Calculated properties

Mg4Cd2TeSe5 (P1), under uniaxial strain of +2% in the [001] direction, other dimensions fixed; PBEsol; mean distance to the nearest neighbour 2.611 Å; shortest distance from Mg to its first shell of neighbours 2.574 Å; longest distance from Mg to its first shell of neighbours 2.780 Å
niobium disulfide (P4_2/mnm), pressurized to 2.5 GPa; HSE06; density of states within about 0.2 eV of the Fermi level 0.375 states/eV per atom
TiMo3Se2Te6 (P3m1), +2% uniaxial strain along [1-100], other dimensions held; r2SCAN+rVV10; density of states within about 0.4 eV of the Fermi level 0.233 states/eV per atom; energy relative to the unstrained cell 3.801 meV/atom; uniaxial stress, positive in tension 2.424 GPa
Mg3AuAg2 (P4/mmm); vdW-DF; density of states within about 0.2 eV of the Fermi level 0.305 states/eV per atom
MgRh5 (R32), (0001) biaxial strain, ε = -2.4%; HSE06; density of states within about 0.2 eV of the Fermi level 0.923 states/eV per atom; energy relative to the unstrained cell 22.86 meV/atom; mean in-plane stress, positive in tension -11.46 GPa
TaRu3Al2 (Cmmm); PBEsol; lowest optical phonon at the zone centre (negative if imaginary) 114.5 cm⁻¹; electron-phonon coupling constant λ 0.182; electrons' mean free path at 300 K 19.49 nm
ScAg2Al3 (P6/mmm); LDA; density of states within about 0.2 eV of the Fermi level 0.291 states/eV per atom
PtIrAl2 (I-4m2); PBEsol (remark: without LO-TO splitting); top optical phonon 327 cm-1
ordered CdSiP0.5Sb1.5 (C2); LAK (remark: doubtful: it includes the strain energy of another functional's geometry); energy of formation -0.04 eV/atom
Sn4HgSeTe4 (R3m); SevenNet-0 (machine-learned potential); volume 31.3 Å³/atom
Heusler HfPd2Sn (Fm-3m); r2SCAN; density 12.00 g/cm³; mean distance to the nearest neighbour 2.840 Å; lattice constant a 6.559 Å; mean distance from the Hf site to its 8 nearest neighbours 2.840 Å; vs observed: a = 6.527 Å (cubic MnCu2Al-type full Heusler, 300 K, powder XRD)
KCuS (Cmcm); N12 (remark: without LO-TO splitting); top optical phonon 253 cm-1
TiY3N4 (Pm); PBEsol (remark: without LO-TO splitting); top optical phonon 567 cm-1
Ga4AlP2N2Sb (Imm2); r2SCAN; volume 17.3 Å³/atom
NbRhGe (F-43m), +1.5% uniaxial strain parallel to [110]; PBEsol on HSE06 bands + SOC; hole mobility at 300 K (mean over directions) 300.7 cm²/(V s); hole mobility at 300 K (along the stress) 382.4 cm²/(V s); hole mobility at 300 K (across the stress, on average) 259.9 cm²/(V s)
magnesium telluride (R3m); PET-OMAD-S (machine-learned potential); shear modulus (Hill average) 10.76 GPa; Young's modulus (Hill average) 29.48 GPa; elastic constant C11 52.96 GPa; elastic constant C12 32.55 GPa; elastic constant C13 27.28 GPa; elastic constant C33 58.73 GPa